Computed values

MgAgAs-type YbPdSb
functional: r2SCAN+rVV10
net spin moment: 0.00 μB per atom

TaON (Pca2_1)
functional: r²SCAN
atomic volume: 10.4 Å³/atom
experimental value: TaON (P21/c): volume = 10.76 Å³/atom (diffraction)

RaPtSi (P-6m2)
functional: r²SCAN
ΔH_f: -0.76 eV atom⁻¹

Ti2Nb3Si3 (P6_3/mcm)
functional: r²SCAN
remark: the magnetic order is undecided
largest atomic magnetic moment: 0.15 μ_B
saturation magnetization: 0.08 T
abs((N_↑ − N_↓)/(N_↑ + N_↓)) at E_F: 1 %
energetic preference for ferromagnetism over the lowest-lying alternative ordering: 2 meV per magnetic atom

Be3N2 (P63/mmc), N vacancy
functional: the study of a defect in DD-RSH-CAM (on r2SCAN's structures)
anion vacancy donor level below the conduction band minimum (DD-RSH-CAM): 0.74 eV
DD-RSH-CAM acceptor transition level of the defect relative to the valence band maximum: 4.74 eV
depth of the deepest CTL from the closest band edge (DD-RSH-CAM functional): 1.80 eV

LuBiO2Cl2 (P2_1/m)
functional: r2SCAN+D4
effective mass of electrons: 1.21 m0

NpSb2 (Cmce)
functional: r²SCAN
largest atomic magnetic moment: 3.77 μ_B
saturation magnetization: 0.00 T
abs((N_↑ − N_↓)/(N_↑ + N_↓)) at E_F: 0.0 %
energetic preference for ferromagnetism over the lowest-lying alternative ordering: -8 meV per magnetic atom
experimental value: ordered moment = 1.9 μB (LaSb2 type, for Np)

H2O on the −2%-strained NaF(001) surface
functional: VASP (PBE-D3)
E_binding: 0.378 eV

Be in AlN
functional: HSE06 with charge correction, and PBE+U band edges corrected to HSE06
trap level above the valence band edge: 1.002 eV

La2NiSb (Pnma)
functional: r2SCAN+rVV10
calculated band gap: 0.00 eV

BaSnSi3O9 (P-6c2), neutral O vacancy
functional: r²SCAN
change in total cell magnetization due to one vacancy: 0.00 μ_B

(001)-oriented Er2MgCo2 surface (Cmmm)
functional: RPBE
remark: on the Er side of (001), nearest to Er
RPBE energy barrier for N2 dissociation from the molecularly adsorbed state: 1.42 eV
RPBE energy of N2 fragments coadsorbed on neighboring sites: -3.09 eV